Simulation summary

Within r2SCAN+rVV10, LiGaS₂ (I-42d) is found to have a calculated band gap of 3.63 eV. When LiGaS2 (orthorhombic Pna21) is measured, the band gap is 4.15 eV (single crystal, optical absorption). Within DD-r2SCANH, ScP₃O₉ (Cc) is found to have a calculated band gap of 10.07 eV.